Calculated properties

Experimentally, FeAsS (P21/c) at ambient pressure has a band gap of 0.78 eV. We ran HSE06 on arsenopyrite FeAsS (at 3 GPa) and found that its computed minimum direct band gap is 1.667 eV.
We ran LDA on Al2PSb (R3m) (-1.2% biaxial strain in the (0001) plane) and found that its E(ε) − E(0) is 3.385 meV per atom and its average in-plane stress (σ_xx + σ_yy)/2 (tensile > 0) is -1.827 GPa.
As measured, Si0.5Ge0.5 (alloy, amorphous) has an optical gap of 1.43 eV (film, hydrogenated a-Si,Ge:H, about 50 at.% Ge, magnetron sputtered, Tauc plot). We ran GFN1-xTB (tight binding) on zinc-blende SiGe (F-43m) (+1.5% uniaxial strain along [110]) and found that its computed VBM–CBM gap is 0.26 eV.
We ran revTPSS on Al4In4NAs7 (R3m) and found that its computed VBM–CBM gap is 0.00 eV.
We ran HSE06 on Ni2PtFeN (P4/mmm) (remark: not the ground state) and found that its computed VBM–CBM gap is 0.00 eV.
We ran PBEsol on TaLuO4 (P2/c) (+0.8% uniaxial strain along [010]) and found that its min. optical phonon freq. at Γ (imag. as negative) is 94.25 cm-1.
We ran PBEsol+D4 on Ga3Hg3TeSe2I3 (P31m) and found that its G_Hill is 14.51 GPa, its E_Hill is 36.97 GPa, its maximum zone-centre vibrational frequency of the computational cell is 261.1 cm-1, its enthalpy of mixing ΔH_mix from the P3m1 end members HgGaTeI and HgGaSeI is -0.209 meV per atom and its Voigt-Reuss-Hill Poisson ratio ν_VRH is 0.274.
When GaIrSc2 (Fm-3m) is calculated with PBEsol, the stiffness matrix element C44 is 65.79 GPa, the Voigt-Reuss-Hill Poisson ratio ν_VRH is 0.328, the longitudinal sound speed in the polycrystalline material is 4.832 km s⁻¹, the polycrystalline transverse sound velocity is 2.444 km s⁻¹ and the Debye temperature (elastic) is 316.1 K.
We ran r²SCAN on RuCoAl (Cmcm) (-0.8% biaxial strain in the (001) plane) and found that its cell volume per atom is 12.8 Å^3/atom.
We ran HSE03 on AlGaZnRu (F-43m) and found that its cell volume per atom is 14.0 Å^3/atom.
In the lab, ZnY (Pm-3m) shows a C44 of 47.3 GPa (single crystal, single-crystal measurement) and a Debye temperature of 307 K (from the elastic constants, on a single crystal). When B2 ZnY (Pm-3m) is calculated with rev-vdW-DF2, the stiffness matrix element C44 is 43.55 GPa, the Voigt-Reuss-Hill Poisson ratio ν_VRH is 0.273, the longitudinal sound speed in the polycrystalline material is 4.364 km s⁻¹, the polycrystalline transverse sound velocity is 2.439 km s⁻¹ and the Debye temperature (elastic) is 286.1 K.
We ran r²SCAN on Ga3BN2As2 (Cm) and found that its min. optical phonon freq. at Γ (imag. as negative) is 89.86 cm-1.
We ran GAM on In3AgSb2Te2 (P-4m2) (+1% biaxial strain in the (001) plane) and found that its E(ε) − E(0) is 0.893 meV per atom and its average in-plane stress (σ_xx + σ_yy)/2 (tensile > 0) is 0.410 GPa.
When PbZrO3 (P21/m) (at 12 GPa) is calculated with HSE06, the computed minimum direct band gap is 3.963 eV.
We ran HSE06 on Ga4Ca2Sr (Immm) (+2.4% biaxial strain in the (001) plane) and found that its min. optical phonon freq. at Γ (imag. as negative) is 63.24 cm-1.
When Mg3Ta2NbN6 (C2/m) is calculated with rev-vdW-DF2 (remark: doubtful: it includes the strain energy of another functional's geometry), the formation enthalpy is -1.25 eV atom⁻¹.